DFT results

orthorhombic dibarium silicate by r2SCAN shifted to the HSE06 gap => real part of the refractive index for E ∥ a at 589 nm 1.83, refractive index nb at 589 nm 1.81, nc(589 nm) 1.81; vs observed: refractive index = 1.83 (at 589 nm, greatest principal value), refractive index = 1.81 (at 589 nm, least principal value, immersion)
Ba3(BH4)3(BO3) [Cmc21] by r2SCAN shifted to the HSE06 gap => real part of the refractive index for E ∥ a at 589 nm 1.65, refractive index nb at 589 nm 1.63, nc(589 nm) 1.64